| Crystal | Symmetry | System | Method | Remark | Computed band gap Eg [eV] | measured |
|---|---|---|---|---|---|---|
| Sr3Ga3TaSi2O14 | P321 | - | r²SCAN0 | - | 7.1 | - |
| trigonal BiITe | P3m1, no. 156 | at the r2SCAN+rVV10 geometry | G₀W₀@r²SCAN | - | 1.9 | optical gap = 0.46 eV (light polarised E parallel to c, possibly direct transition) |
| monoclinic lead copper oxide (PbCu2O2) | C2/c, no. 15 | using the r²SCAN-relaxed structure | an optimally tuned hybrid with spin-orbit coupling | - | 1.7 | band gap = 1.7 eV (powder, optical measurement) |
| famatinite-type Cu3SbSe4 | - | using the r²SCAN-relaxed structure | HSE06 with spin-orbit coupling | - | 0.0 | band gap = 0.31 eV (300 K, reported gaps scatter widely, probably defects, absorption) |
| orthorhombic I | - | at the r2SCAN+rVV10 geometry | G₀W₀@r²SCAN | - | 2.0 | band gap = 1.3 eV |
| skutterudite As3Ir | - | - | HSE06+D3 | - | 0.8 | - |
| monoclinic silver vanadium oxide (Ag3VO4) | C2/c, no. 15 | - | r²SCAN | - | 1.2 | - |
| In2Te3 | Imm2 | - | rVV10 | - | 0.0 | In2Te3 (α, F-43m): band gap = 1.2 eV (0 K) |
| NdTe2 | P4/nmm | - | HSE06 | 4f levels left out | 0.0 | band gap = 0.48 eV |
| tetragonal O5S2Sm2Ti2 | I4/mmm, no. 139 | using the r²SCAN-relaxed structure | PBEsol with its own U and V | 4f levels left out | 2.1 | band gap = 2.13 eV |
| α-KNO3 | Pnma | - | HSE06+D3 | - | 5.1 | - |
| stibnite-type Bi2S3 | - | - | PBE0 | - | 2.7 | band gap = 1.3 eV (direct) |
| pyrite-type As2Si | Pa-3, no. 205 | using the r²SCAN-relaxed structure | HSE06 | - | 0.0 | - |
| corundum-type O3V2 | - | - | rev-vdW-DF2 | - | 0.0 | O3V2 (C2/c): band gap = 0.6 eV (at an unstated temperature) |
| orthorhombic cesium mercury chloride (Cs2HgCl4) | Pnma, no. 62 | - | HSEsol | - | 4.4 | - |
| monoclinic B2O10Pb4S | P2_1/c, no. 14 | using the r²SCAN-relaxed structure | HSE06 with spin-orbit coupling | - | 4.0 | band gap = 4.03 eV (monoclinic) |
| chalcopyrite AgInTe2 | - | - | optB86b-vdW | - | 0.0 | band gap = 0.96 eV (chalcopyrite) |
| monoclinic KS4SiYb | P2_1, no. 4 | using the r²SCAN-relaxed structure | HISS | - | 2.6 | KS4SiYb (monoclinic): band gap = 2.34 eV (single crystal) |
| monoclinic potassium lead chloride (KPb2Cl5) | P2_1/c, no. 14 | at the r2SCAN+rVV10 geometry | HLE17 | it relaxed far from the starting structure | 4.5 | band gap = 4.79 eV (monoclinic) |
| beta-GeS2 | - | at the r2SCAN+rVV10 geometry | an optimally tuned hybrid with spin-orbit coupling | - | 4.3 | GeS2 (phase not stated): band gap = 3.4 eV |
| thio-LISICON GeLi4S4 | - | using the r²SCAN-relaxed structure | r²SCANh | - | 3.6 | band gap = 4.13 eV (orthorhombic) |
| tetragonal Ga4GePb4S12 | P-42_1c, no. 114 | using the r²SCAN-relaxed structure | G₀W₀@HSE06 | - | 3.6 | band gap = 2.35 eV (tetragonal, approximate) |
| rhombohedral barium chromium oxide (Ba3Cr2O8) | R-3m, no. 166 | - | HSEsol | - | 2.1 | - |
| scheelite-type BaMoO4 | - | using the r²SCAN-relaxed structure | r²SCANh | - | 5.3 | optical gap = 4.43 eV (at an unstated temperature, by optical absorption, on a single crystal) |